Computed values

Mg2TiZrO6 [R3] by GW (G0W0@PBEsol) => computed smallest direct gap 6.072 eV
HfWN2 [P-3m1] by revPBE (remark: doubtful: it includes the strain energy of another functional's geometry) => formation energy -0.78 eV/atom
SnSi4Ge5 [I-4] by PBEsol => volume 22.5 Å³/atom
Pt3Zn3Ga2 [Pmm2] by PET-OMat-S (machine-learned potential) => lowest optical phonon at the zone centre (negative if imaginary) 34.12 cm⁻¹
ZrTiNi2Si4 [Pm], +3% biaxial strain in the (010) plane by LDA => density of states within about 0.2 eV of the Fermi level 0.353 states/eV per atom, energy relative to the unstrained cell 17.39 meV/atom, mean in-plane stress, positive in tension 6.736 GPa
MoWS4 [P-3m1] by PBE+D3(BJ) => lattice constant a 3.151 Å, lattice constant c 24.20 Å, density 6.513 g/cm³, mean distance to the nearest neighbour 2.403 Å
NbN [P63/mmc], on the lattice of HfN by r²SCAN (remark: doubtful) => mean Fermi velocity 4.889 10⁵ m/s
MnS [Cmc21] by MACE-MPA-0 (machine-learned potential) => volume 23.0 Å³/atom; vs observed: MnS (F-43m): volume = 21.95 Å³/atom (diffraction)